Calculated properties

formula & space group & system & method & remark & result & lab value \\
\hline
HoNiC$_{2}$ & #38 & - & GGA-PBE & 4f moments left out & total magnetic moment per atom 0.00 μB/atom & - \\
NaMnTiBr$_{6}$ & #149 & - & r2SCAN+U+rVV10 & - & atomic volume 27.8 Å³/atom & - \\
wurtzite-stannite Ag$_{2}$HgSnSe$_{4}$ & - & - & r²SCAN & - & E$_{form}$ -0.29 eV/atom & - \\
SrIr$_{2}$ & #194 & - & r²SCAN & - & mass density 13.79 g/cm³; E$_{coh}$ 5.67 eV/atom; electronic DOS g(E$_{F}$) 0.74 per eV per atom & - \\
Cr$_{2}$TeO$_{6}$ & #18 & - & a study of an altermagnet's splitting in HSE06 (with r2SCAN+U's k-mesh correction) & from a coarse k-mesh & average altermagnetic splitting ⟨ΔE⟩ from HSE06 0.035 eV & - \\
CuCl & #205 & - & r2SCAN+rVV10 & - & atomic volume 16.9 Å³/atom & CuCl (P63mc): volume = 21.25 Å³/atom (diffraction) \\
Sc$_{7}$As$_{3}$ & #186 & - & GGA-PBE & - & E$_{form}$ -0.88 eV/atom & - \\
BaCa$_{2}$I$_{3}$Br$_{3}$ & #10 & - & GGA-PBE & - & atomic volume 58.4 Å³/atom & - \\
Dy2SiTe & R-3m & - & r²SCAN & - & mass density 7.31 g/cm³; ΔE vs. competing phases 11 meV per atom; electronic DOS g(E$_{F}$) 0.12 per eV per atom & - \\
BaYb$_{2}$Au$_{2}$Sb$_{2}$ & #71 & ISPIN = 1 & GGA-PBE & - & atomic volume 28.8 Å³/atom & - \\
BaRu$_{2}$O$_{5}$F$_{2}$ & #5 & - & a study of an altermagnet's splitting in HSE06 (with r2SCAN's k-mesh correction) & - & average altermagnetic splitting ⟨ΔE⟩ from HSE06 0.097 eV & - \\
Ba2CrRuO6 & P-6m2, hexagonal & - & r²SCAN & - & atomic volume 13.4 Å³/atom & - \\
Rb$_{4}$BiBr$_{3}$ & #142 & - & r2SCAN+rVV10 & - & mass density 3.99 g/cm³; ΔE vs. competing phases 28 meV per atom; E$_{coh}$ 2.87 eV/atom & - \\
VN$_{2}$F$_{2}$ & #123 & - & r2SCAN+rVV10 & - & total magnetic moment per atom 0.00 μB/atom & - \\
Ba$_{3}$Ir$_{2}$H$_{12}$ & #164 & - & r²SCAN & - & E$_{form}$ -0.67 eV/atom & - \\
La$_{3}$Ni$_{2}$B$_{14}$ & #139 & - & r²SCAN & - & calculated band gap E$_{g}$ 0.00 eV & - \\
NaLi3CrO5 & P-1 & - & DD-r2SCANH & - & calculated band gap E$_{g}$ 3.51 eV & - \\
vacancy-ordered double perovskite Cs$_{2}$PtI$_{6}$ & - & - & r2SCAN with spin-orbit coupling & - & spin splitting at the top of the valence band with the r2SCAN meta-GGA 0.000 meV; Rashba parameter at the VBM (r2SCAN) 0.00 eV Å; CB-edge spin splitting Δ$_{c}$ from r2SCAN 0.000 meV; r2SCAN Rashba coefficient α$_{R}$ at the CBM 0.00 eV Å; valley splitting Δ$_{v}$ of the valence band edge at the r²SCAN level 0.000 meV & - \\
BaCa$_{3}$Se$_{4}$ & #164 & - & GGA-PBE & - & total magnetic moment per atom 0.00 μB/atom & - \\
Ni2GaAl & Fm-3m & compare: mixture & GGA-PBEsol & - & V$_{PBEsol}$ 11.77 Å³/atom; PBEsol formation enthalpy ΔH$_{f}$ at 0 K -0.546 eV/atom & - \\
AgCuF$_{6}$ & #148 & - & HSE06 & - & calculated band gap E$_{g}$ 2.55 eV & - \\
Ti$_{4}$Mn$_{3}$Fe$_{5}$ & #164 & - & r²SCAN & - & E$_{form}$ -0.09 eV/atom & - \\
Li2CaSiO4 & I-42m & - & GGA-PBE & - & E$_{form}$ -2.68 eV/atom & - \\
Tl$_{3}$Co$_{4}$F$_{13}$ & #139 & - & r²SCAN & - & largest local moment 2.85 Bohr magnetons; μ_0M_s 0.00 T; min(E$_{non}$-FM) − E$_{FM}$ -96 meV per magnetic atom & - \\
PbAu$_{2}$S$_{2}$ & #92 & - & r2SCAN+rVV10 & - & calculated band gap E$_{g}$ 1.68 eV & - \\
Ni2VAl & Fm-3m & - & GGA-PBE & - & E$_{form}$ -0.39 eV/atom & - \\
Pd$_{6}$CdAl & #123 & - & r²SCAN & - & atomic volume 15.2 Å³/atom & - \\
Ca$_{3}$Mn$_{2}$P$_{2}$F$_{4}$ & #139 & - & r²SCAN & - & total magnetic moment per atom 0.00 μB/atom & - \\
BaSn & #63 & - & r2SCAN+rVV10 & - & atomic volume 39.2 Å³/atom & volume = 38.53 Å³/atom (diffraction) \\
Eu(N$_{3}$)F & #63 & - & r²SCAN & - & total magnetic moment per atom 1.40 μB/atom & - \\
AcCl$_{2}$F & #11 & - & optB86b-vdW & - & atomic volume 24.2 Å³/atom & - \\
Fe$_{2}$GaAl$_{3}$ & #99 & ISPIN = 1 & r²SCAN & - & atomic volume 12.5 Å³/atom & - \\